Calculated properties

Ba₂CuNi₃P₈ in P4̄m2 (-3.6% uniaxial strain parallel to [110]) was studied in PBEsol+DMFT, where its largest lasting magnetic moment of any d shell in the paramagnetic regime equals 0.049 μ_B, its max. instantaneous d moment equals 0.974 μ_B and its quasiparticle mass renormalization equals 1.118.
Within DFT-HSE06, chalcopyrite CuAlSe₂ (-1% uniaxial strain parallel to [001]) is found to have an electron effective mass of 0.16 m0.
Rb₂MnF₅ in P4/mmm (same cell size and shape as Cs₂MnF₅) was studied in DFT-PBEsol (remark: doubtful: the gap is so narrow that the bands may be inverted), where its directional harmonic mean hole mass ⟨1/m_h*⟩⁻¹ equals 1.622 m0.
NbNi₇ in P6̄m2 was studied in PET-OMat-S (machine-learned potential), where its Voigt–Reuss–Hill shear modulus equals 75.88 GPa, its polycrystalline Young's modulus (Hill) equals 202.5 GPa, its second-order elastic constant C11 equals 316.6 GPa, its second-order elastic constant C12 equals 164.3 GPa, its second-order elastic constant C13 equals 129.0 GPa and its second-order elastic constant C33 equals 351.2 GPa.
C₆H₈O₄ in P1 (pressurized to 1 GPa) was studied in rVV10, where its volume per atom equals 8 Å³/atom. Experiment gives C6H8O4 (P1) at ambient pressure a volume of 9.21 Å³/atom (293 K, diffraction).
Ni₅O₈ in F4̄3m was studied in optB88-vdW (remark: doubtful: the run may have ended in a false, metastable or unconverged electronic or spin state), where its average DOS within approximately ±0.4 eV of the Fermi level equals 0.646 states/eV per atom and its largest local magnetic moment (spin contribution) equals 0.000 μ_B.
Ag₃CuSe₂ in R32 was studied in HSE03, where its calculated E_g equals 0.3 eV.
Within DFT-PBEsol, W₃Co₂Al₃ in P6̄2m (-2.4% (112̄0) biaxial strain) is found to have a volume per atom of 14 Å³/atom.
Within AM05, Hg₂SiTe₄ in I4̄2m is found to have a B_0 of 26 GPa.
Within DFT-r2SCAN, PtPd₇ in Cmmm (+1.5% uniaxial strain parallel to [001]) is found to have an average DOS within approximately ±0.2 eV of the Fermi level of 2.022 states/eV per atom, a strain energy of 0.740 meV atom⁻¹ and a longitudinal stress in uniaxial tension (+) or compression (−) of 1.273 GPa.
Within B1WC, In₄AlP₂Sb₃ in Imm2 (same cell size and shape as In₄AlAs₂Sb₃) is found to have a calculated direct gap E_g,dir of 0.406 eV.
Within DFT-PBEsol, MnCu₄ZnAlGa in P4/mmm is found to have a lowest zone-center optical phonon frequency (negative if imaginary) of 128.7 cm^-1.
Bi₂TeO₆ in Cmce (pressurized to 9 GPa) was studied in SG4, where its calculated E_g equals 1.5 eV.
Mn₄Ir₃PtSn₄ in P4̄3m (↑↑ spin arrangement) was studied in DFT-PBEsol, where its net spin moment equals 1.1 μB/atom.
Within DFT-HSE06, Mg2HgCdTe4 in P3m1 (on the lattice of Mg2HgZnTe4) is found to have a calculated E_g of 1.5 eV.
Within PET-OMAD-S (machine-learned potential), HfAlNbN₃ in P3̄m1 (P3̄m1 chemical order, 33% hetero-pairs) is found to have a transverse acoustic velocity v_T in polycrystalline form of 3.981 km/s and a Debye temperature from elastic constants of 608.7 K.
USn in R-3m was studied in DFT-PBEsol (remark: doubtful), where its average DOS within approximately ±0.2 eV of the Fermi level equals 2.130 states/eV per atom.
NbMo₆Cr in Cmmm was studied in SevenNet-0 (machine-learned potential), where its lowest zone-center optical phonon frequency (negative if imaginary) equals 87.98 cm^-1.
Within r2SCAN+D4+SOC, C₁₈H₄Br₄N₄S₄ in P1̄ is found to have a calculated E_g of 1.4 eV.
Within WC, AgAlSe₂ in P4̄m2 (-3% (001) biaxial strain) is found to have a calculated E_g of 0.7 eV. Experiment gives unstrained AgAlSe2 (chalcopyrite, I-42d) a band gap of 2.55 eV.
Within SevenNet-l3i5 (machine-learned potential), ordered Cd₀.₈Zn₀.₂Se in R3̄m is found to have a volume per atom of 23 Å³/atom.
Co3Si2 in R-3m was studied in v2-sregTM, where its average DOS within approximately ±0.2 eV of the Fermi level equals 0.711 states/eV per atom, its spin polarization P close to the Fermi level equals -38.42 % and its largest local magnetic moment (spin contribution) equals 0.432 μ_B.
Within DFT-r2SCAN, HfTaNbWC₄ in Cm is found to have a minimum first-shell distance around Ta of 2.215 Å and a maximum distance from Ta to its first-shell neighbors of 2.250 Å.
Within r2SCAN+SOC, Nb₂VNi in Ama2 (uniaxially strained by +1.6% along [010], zero transverse strain) is found to have an average DOS within approximately ±0.2 eV of the Fermi level of 1.300 states/eV per atom.